DFT results

According to HSE06 hybrid DFT, trigonal KLiBe2As2 [P-3m1] has a computed least direct gap of 2.25 eV.

At the GGA-PBE level, tetragonal BaMg2Pb2 [P4/nmm] shows a volume of 31.3 Å³ per atom. In experiments on it, the volume is 30.27 Å³/atom (diffraction).

According to r2SCANh, monoclinic Ca8Mg8Ti3Si5O32 [Pm] has a net magnetic moment of 0.00 μB per atom.

According to r2SCAN+rVV10, La2Pd7Au3 [R3m] has a formation energy of -0.63 eV per atom.

According to r2SCAN meta-GGA, tetragonal SbBO4 [I-4] has a net magnetic moment of 0.00 μB per atom.

At the PBEsol+DMFT at 600 K level, orthorhombic yttrium chromite (double counting: following, kelvin: 600) shows a magnetic ions' share of the states at the poorer edge of the gap by DMFT, taken as 0 if there is no gap or a wide band sets it of 77 %.

According to r2SCAN meta-GGA, hexagonal BaPt5 [P6/mmm] has a net magnetic moment of 0.00 μB per atom.

According to r2SCAN meta-GGA, rhombohedral CaIn2P2 [R-3m] has a density of 4.43 g/cm³, an energy above competing phases of -65 meV/atom and a cohesive energy of 3.51 eV/atom.

At the r2SCAN+U level, monoclinic RbMnO2 [C2/c] shows a largest atomic moment of 3.18 μB, a magnetisation of 0.00 T and a lead of parallel spins over the best other order of -40 meV per magnetic atom.

According to r2SCAN+rVV10, rhombohedral BiTeF [R-3m] has a formation energy of -1.25 eV per atom.

According to r2SCAN+rVV10, tetragonal Rb2WCl6 [I4/mmm] has a computed band gap of 0.22 eV.

At the r2SCAN meta-GGA level, triclinic lanthanum cobaltite (LaCoO3) [P-1] shows a cohesive energy of 5.99 eV/atom.

At the GGA-PBE level, orthorhombic La3Al [Pnma] shows a volume of 31.8 Å³ per atom.

At the r2SCAN+U level, monoclinic Li2CoSnO4 [P2/m] shows a density of 5.34 g/cm³ and an energy above competing phases of 17 meV/atom.

At the r2SCAN+rVV10 level, orthorhombic Fe4AlSi5 [Pmma] shows a formation energy of -0.28 eV per atom.

At the r2SCAN meta-GGA level, hexagonal BaZnSn [P63/mmc] shows a shear modulus of 29 GPa and a Young's modulus of 70 GPa.

According to r2SCAN meta-GGA, trigonal URe2C2 [P-3m1] has a net magnetic moment of 0.00 μB per atom.

According to r2SCAN meta-GGA, orthorhombic RbGdHgS3 [Cmcm] has a bulk modulus of 28 GPa.

At the r2SCAN meta-GGA level, CaY2C [P-3m1] (no spin) shows a formation energy of -0.28 eV per atom.

At the r2SCAN meta-GGA level, tetragonal cobalt metavanadate (CoV2O6) [I4/mmm] shows a computed band gap of 1.32 eV.

At the r2SCAN+D4 level, AgCuCl4 [P-1] shows a largest atomic moment of 0.58 μB, a magnetisation of 0.00 T and a lead of parallel spins over the best other order of -8 meV per magnetic atom.

At the r2SCAN meta-GGA level, orthorhombic BiIrTe [Pmn21] shows a density of 11.90 g/cm³, an energy above competing phases of -80 meV/atom, a cohesive energy of 4.17 eV/atom and a states at Fermi level of 0.127 per eV per atom. When BiIrTe (mayingite, Pa-3) is measured, the density is 12.77 g/cm³ (from X-ray cell).

According to GGA-PBE, monoclinic V3RuOs2Be2 [C2] has a net magnetic moment of 0.00 μB per atom.

At the r2SCAN+U+rVV10 level, tetragonal CsCoO2 [I-42d] shows a volume of 17.5 Å³ per atom.

According to HSE06 hybrid DFT, NaBaBi [P-62m] has a computed least direct gap of 0.84 eV, a density of 5.51 g/cm³ and an energy above competing phases of -77 meV/atom.

At the GGA-PBE level, orthorhombic CoIn2 [Fddd] (no spin) shows a bulk modulus of 88 GPa.

At the GGA-PBE level, tetragonal GeVO4 [I41md] shows a largest atomic moment of 0.77 μB, a magnetisation of 0.00 T and a lead of parallel spins over the best other order of -10 meV per magnetic atom.

At the HSE06 hybrid DFT level, orthorhombic Li5ReN4 [Pmmn] shows a computed band gap of 4.08 eV.

At the r2SCAN meta-GGA level, monoclinic oxygen (O) [C2/m] shows a density of 2.18 g/cm³, an energy above competing phases of 161 meV/atom and a cohesive energy of 2.71 eV/atom. Experimentally, O2 (solid, Pm-3n) has a cohesive energy of 2.6 eV per atom (at melting point, not 0 K). Experimentally, O2 (γ, cubic, Pm-3n) has a density of 1.32 g/cm³ (48 K, X-ray).

At the r2SCAN meta-GGA level, triclinic (H3O)K2(HSO4)(SO4)·H2O [P1] shows a computed least direct gap of 5.76 eV.

According to PBEsol+DMFT at 600 K, paramagnetic, orthorhombic Gd2MnFeC4 [Pmm2] (double counting: following, kelvin: 600) has a paramagnet's gap by DMFT of 0.0 eV, a paramagnet's largest lasting local moment along one axis by DMFT of 2.0 μB and a largest instantaneous local moment along one axis by DMFT of 2.68 μB.

At the HSEsol level, orthorhombic RbAuSe [Cmcm] shows a computed least direct gap of 2.85 eV, a computed band gap with spin-orbit coupling of 2.47 eV, a density of 6.22 g/cm³ and an energy above competing phases of -39 meV/atom.